DFT results

PBEsol gives HfZr2TiSi8 (Amm2) a volume per atom of 15.7 Å3/atom.
MACE-MPA-0 (machine-learned potential) gives ZrNb5 (P2/m) a volume per atom of 19.0 Å3/atom.
Stillinger-Weber (force field) predicts that Cd3S2Se (P3m1) ((0001) biaxial strain, ε = +0.75%) has a volume per atom of 26.0 Å3/atom.
MS2 predicts that cubic ZrO has a volume per atom of 11.8 Å3/atom. In experiments on it, the volume is 12.33 Å³/atom (diffraction).
LDA gives TiSnS4 (P-3m1) ((0001) biaxial strain, ε = +2.4%) a volume per atom of 20.3 Å3/atom.
WC gives CuPt-ordered InAs0.5Sb0.5 a volume per atom of 31.8 Å3/atom.
PBE gives La2SO6 (C2/c) ((010) biaxial strain, ε = +1.6%) a volume per atom of 14.2 Å3/atom.
EAM (force field) gives MgAgCu (Imma) (uniaxial strain ∥ [010]: -2%) a volume per atom of 17.4 Å3/atom.
PET-MAD-S 1.6 (machine-learned potential) gives Hf3Mo3C2N4 (P3m1) a volume per atom of 11.2 Å3/atom.
PET-OMAD-S (machine-learned potential) gives beta-PbF2 a volume per atom of 17.1 Å3/atom. Experiment gives PbF2 (Fm-3m) a volume of 17.38 Å³/atom (diffraction).
PBEsol predicts that tetragonal Ruddlesden-Popper Sr3Hf2O7 (1.5 GPa) has a volume per atom of 14.3 Å3/atom.
PBE predicts that Si2Sb2O (I4/mmm) has a volume per atom of 27.4 Å3/atom.